First-principles data

cubic RbBH4 (space group F-43m, No. 216), (001) facet, 13.9 Å slab | DFT-PBE | ionization potential: 6.55 eV
chalcopyrite SnZnAs2, (110) facet, 8.3 Å slab | DFT-HSE06 | ionization potential: 5.24 eV
Cs3BrI2 (space group Cmmm, No. 65), (100) facet, 12.6 Å slab | PBE0@PBE | ionization potential: 5.88 eV
GaAlN2 (space group Pmn21), (100) surface, 9.5 Å film | DFT-PBE | ionization potential: 5.85 eV
SnGe4Si (space group P3m1, No. 156), (11-20) facet, H-terminated 4.1 Å slab | DFT (LDA) | ionization potential: 4.99 eV
Ga2PAs (space group P3m1, No. 156), (11-20) facet, 7.8 Å slab | DFT-PBE | ionization potential: 5.36 eV
3C-SiC (space group F-43m, No. 216), (110) facet, H-terminated 4.6 Å slab | PBE+D3(BJ) | ionization potential: 5.24 eV
θ-Al2O3 (space group C2/m, No. 12), (001) facet, 16.3 Å slab | DFT-PBEsol | ionization potential: 6.68 eV
HfPtS4 (space group P2/m), sheet, 1 layer | PBE0@PBE | ionization potential: 6.78 eV
As2Sb2S3Te3 (space group C2/m, No. 12), (010) facet, 6.0 Å slab | DFT-PBE | ionization potential: 4.73 eV
alpha-GeS, 2D sheet, 3-layer | DFT-PBEsol | ionization potential: 4.92 eV [expt.: GeS (orthorhombic (GeS-type, Pnma)): ionisation energy 5.7 eV (photoemission)]
V2Cl2FBr3, 2D sheet | HSE03 (remark: doubtful) | ionization potential: 7.46 eV